Q: What does r²SCAN give for CaMgIn6 in P4/mmm (remark: metallic, and in good metals electrons carry most of the heat)?
A: The Pugh's ratio B/G is 3.82, the longitudinal sound velocity is 3.05 km/s, the transverse elastic wave velocity v_t is 1.34 km/s, the Debye velocity is 1.52 km/s, the θ_D is 154 K and the minimum lattice thermal conductivity is 0.37 W m-1 K-1.

Q: What does r²SCAN give for Ba2Zn(BO3)2 in C2/m?
A: The Pugh's ratio B/G is 2.63, the longitudinal sound velocity is 4.82 km/s, the transverse elastic wave velocity v_t is 2.42 km/s, the Debye velocity is 2.71 km/s, the θ_D is 347 K and the minimum lattice thermal conductivity is 0.99 W m-1 K-1.

Task: estimate the r²SCAN result for Mn3Co3Ga2 in Pmmm (remark: metallic, and in good metals electrons carry most of the heat).
Answer: Pugh's ratio B/G 1.78, longitudinal sound velocity 4.79 km/s, transverse elastic wave velocity v_t 2.71 km/s, Debye velocity 3.02 km/s, θ_D 384 K and minimum lattice thermal conductivity 1.0 W m-1 K-1

Q: What does r²SCAN give for V2MoCo in P4/mmm (remark: metallic, and in good metals electrons carry most of the heat)?
A: The Pugh's ratio B/G is 2.14, the longitudinal sound velocity is 6.61 km/s, the transverse elastic wave velocity v_t is 3.55 km/s, the Debye velocity is 3.96 km/s, the θ_D is 499 K and the minimum lattice thermal conductivity is 1.4 W m-1 K-1.

Task: estimate the r²SCAN+U result for SrCaFeO4 in I4mm (remark: metallic, and in good metals electrons carry most of the heat).
Answer: Pugh's ratio B/G 1.82, longitudinal sound velocity 7.04 km/s, transverse elastic wave velocity v_t 3.96 km/s, Debye velocity 4.41 km/s, θ_D 565 K and minimum lattice thermal conductivity 1.5 W m-1 K-1

Task: estimate the r²SCAN result for Cu2ZnSnS4 in P-42m.
Answer: Pugh's ratio B/G 2.44, longitudinal sound velocity 5.11 km/s, transverse elastic wave velocity v_t 2.63 km/s, Debye velocity 2.94 km/s, θ_D 324 K and minimum lattice thermal conductivity 0.79 W m-1 K-1
When Cu2ZnSnS4 (I-4) is measured, the Debye temperature is 302 K (single crystal, calorimetric, heat capacity below 7 K).

Task: estimate the r²SCAN result for V7Fe in I4/mmm (remark: metallic, and in good metals electrons carry most of the heat).
Answer: Pugh's ratio B/G 3.57, longitudinal sound velocity 5.68 km/s, transverse elastic wave velocity v_t 2.57 km/s, Debye velocity 2.89 km/s, θ_D 368 K and minimum lattice thermal conductivity 1.1 W m-1 K-1

Q: What does r²SCAN+rVV10 give for C12H26Cl2N2O2 in P-1?
A: The Pugh's ratio B/G is 2.15, the longitudinal sound velocity is 4.24 km/s, the transverse elastic wave velocity v_t is 2.27 km/s, the Debye velocity is 2.54 km/s, the θ_D is 376 K and the minimum lattice thermal conductivity is 1.2 W m-1 K-1.